First-principles data

Formula  Symmetry  Case  Method  Remark  Result  measured
niobium molybdenum nitride (NbMo3N4)  P-6m2, no. 187  -  DFT (PBE)  -  lattice constant a 2.879 Å; cell length c 22.90 Å; D_calc 8.823 g/cc; mean nearest-neighbor separation 2.189 Å; shortest center-to-vertex distance in the Mo coordination polyhedron 2.184 Å; longest Mo–neighbour distance in the first coordination sphere 2.187 Å  -
AgCuAl2  P-6m2  -0.5% biaxial strain in the (0001) plane  EAM (force field)  doubtful: it relaxed to a cell whose proportions differ from the given one's by over 8%; without LO-TO splitting  highest Γ-point phonon frequency 273 1/cm  -
tin silicide (SnSi2)  Fm-3m, no. 225  at 3 GPa  PET-OMat-S (machine-learned potential)  -  atomic volume 23 Å^3/atom  -
ordered Ta0.2Nb0.8N  Amm2, no. 38  -1.6% biaxial strain in the (001) plane  r2SCAN meta-GGA  -  atomic volume 11 Å^3/atom  -
WC-type niobium mononitride  P-6m2, no. 187  -  DFT-LDA  -  atomic volume 11 Å^3/atom  volume = 10.44 Å³/atom (diffraction)
HfTiW2Mo2  Imm2  +2% biaxial strain in the (001) plane  DFT (PBEsol)  -  near-Fermi-level density of states (DOS, window half-width ≈ 0.2 eV) 0.503 states/eV per atom; strain energy 11.64 meV per atom; mean in-plane stress σ∥ (positive = tensile) 5.444 GPa  -
tin niobium titanium oxide (Sn2NbTiO6)  I4mm, no. 107  -1.5% biaxial strain in the (001) plane  DFT (PBEsol)  -  near-Fermi-level density of states (DOS, window half-width ≈ 0.2 eV) 0.239 states/eV per atom; strain energy 2.874 meV per atom; mean in-plane stress σ∥ (positive = tensile) -2.182 GPa  -
silicon-III  -  -  r2SCAN meta-GGA  -  transverse acoustic velocity vT in polycrystalline form 5.438 km s⁻¹; ΘD (elastic) 676.0 K  Debye temperature = 517 K (polycrystal, calorimetric, low-temperature heat capacity); Si (Fd-3m): transverse speed of sound = 5.34 km/s
ordered AlTe0.5Se0.5  -  two-dimensional (2D) nanosheet  PBE0@PBE  -  calculated minimum vertical band gap 3.247 eV  -
GeSiO4  P2/c  +2% biaxial strain in the (001) plane  r2SCAN meta-GGA  -  calculated minimum vertical band gap 3.303 eV  -
Ta2W3CN4  Amm2, no. 38  +1% uniaxial strain along [001]  DFT (PBEsol)  -  lattice constant a 2.846 Å; unit-cell parameter b 2.887 Å; cell length c 25.30 Å; D_calc 15.68 g/cc; mean nearest-neighbor separation 2.195 Å; shortest center-to-vertex distance in the C coordination polyhedron 2.194 Å  -
chalcopyrite AIS  I-42d, no. 122  -3% biaxial strain in the (110) plane  r2SCAN meta-GGA  -  εzz (z normal to the (110) plane) 3.322 %  -
Rb6BiAs  P4/mmm  at 1.5 GPa  HSE06+D3(BJ)  -  calculated band gap Eg 0.9 eV  -
MnGeSb2TeSe4  Cm, no. 8  -  r2SCAN meta-GGA  -  atomic volume 27 Å^3/atom  -
barium lanthanum gallium oxide (BaLaGaO4)  I4mm, no. 107  +3% uniaxial strain along [001], other dimensions held  DFT (PBE)  doubtful  shortest center-to-vertex distance in the O coordination polyhedron 1.960 Å; longest O–neighbour distance in the first coordination sphere 2.693 Å  -
fluorite-type platinum dialuminide  -  -2% biaxial strain in the (001) plane  MEAM (force field)  without LO-TO splitting  highest Γ-point phonon frequency 363 1/cm  -
HfGe2SiO8  Pm, no. 6  +1.6% biaxial strain in the (001) plane, other dimensions held  r2SCANh  doubtful: it includes the strain energy of another functional's geometry  strain energy 17.33 meV per atom  -
MnAu  Pm-3m  -  DFT (PBE)  -  near-Fermi-level density of states (DOS, window half-width ≈ 0.4 eV) 0.582 states/eV per atom; highest spin moment of any atom 3.925 Bohr magnetons  MnAu (CsCl type, tetragonally distorted at room temperature, P4/mmm): ordered moment = 4.6 μB (for Mn, extrapolated to 0 K)
ZrVCN  P4/mmm, no. 123  on the lattice of ZrNbCN  DFT (PBEsol)  -  transverse acoustic velocity vT in polycrystalline form 4.858 km s⁻¹; ΘD (elastic) 707.8 K  -
Ge2BiInS5  P3m1  -  rVV10  -  C44 15.89 GPa; νH 0.335  -
ScInN2  P3m1  -  DFT (PBE)  without LO-TO splitting  highest Γ-point phonon frequency 549 1/cm  -
tin tantalum telluride (SnTaTe4)  P-6m2, no. 187  -  rev-vdW-DF2  -  D_calc 7.675 g/cc; mean nearest-neighbor separation 2.949 Å; lattice constant a 3.695 Å; cell length c 14.82 Å; mean Ta-site bond distance (CN = 6) 2.811 Å  -
Ca2Cu intermetallic  Pnma, no. 62  +3.6% uniaxial strain along [100], other dimensions held  PBE+D3(BJ)  -  calculated band gap Eg 0.0 eV  -
AlPO4 (aluminum orthophosphate)  P21, no. 4  +3% biaxial strain in the (010) plane, other dimensions held  r2SCAN+D3(BJ)  -  calculated band gap Eg 6.0 eV  unstrained AlPO4 (phase not stated): optical gap = 8.1 eV